TPSS run on TiNbCo₆ [#225] finished: cell volume per atom = 11.5 Å³ per atom
MACE-MPA-0 (machine-learned potential) run on ZrNi₂Si₅ [#139] finished: ΔH_f = -0.29 eV atom⁻¹
DFT-HSE06 run on PbMg2Se2Te [P3m1] finished: computed E_g (direct) = 1.982 eV
PET-OMat-S (machine-learned potential) run on PtSn4-type IrSn₄, uniaxial strain ε = +2% along [001] finished: cell volume per atom = 23.9 Å³ per atom; vs experimental value: unstrained IrSn4 (I41/acd): volume = 22.66 Å³/atom (diffraction)
GLLB-SC run on Ga4TeSe3 [Cm] finished: hole conductivity effective mass (directional harmonic mean) = 0.393 m_e
PET-OMat-S (machine-learned potential) run on Cd₅ZnS₂Te₄ [#8] finished: cell volume per atom = 31.5 Å³ per atom
DFT-PBEsol run on Ta5V3N8 [Amm2] (remark: without LO-TO splitting) finished: ω_max(Γ) = 724 cm^-1
DFT (LDA) run on NiAs-type BaO [#194], -1% isotropic strain within the (10-10) plane (remark: doubtful) finished: hole conductivity effective mass (directional harmonic mean) = 0.729 m_e
DFT-r2SCAN run on Y₂Ru₃RhB₄C₂ [#21] finished: cell volume per atom = 12.4 Å³ per atom
MACE-MPA-0 (machine-learned potential) run on Y₄FeRuCo₂ [#6], +1.5% isotropic strain within the (010) plane finished: cell volume per atom = 21.5 Å³ per atom
DFT-r2SCAN run on In₄AlP₄Sb [#44], +1.5% isotropic strain within the (001) plane finished: cell volume per atom = 26.6 Å³ per atom
MACE-MPA-0 (machine-learned potential) run on GeSiO₄ [#9] finished: E − E(Cm order, 75% unlike pairs) = -5.007 meV per atom
DFT-r2SCAN run on scheelite-type LuVO4 [I41/a], +2.25% shear strain between [001] and [100] finished: CBM effective mass = 2.26 m_e
MACE-MPA-0 (machine-learned potential) run on Mn₄N [#221], uniaxial strain ε = +1.6% along [111] finished: E_strained − E_unstrained = 1.911 meV per atom, uniaxial tensile stress (negative in compression) = 3.644 GPa
DFT (LDA) run on CaNbNO₂ [#140] finished: CBM effective mass = 0.30 m_e
DFT-r2SCAN run on LuScSi [#139], -1% isotropic strain within the (001) plane finished: out-of-plane strain ε_⊥ for the (001) orientation = 0.372 %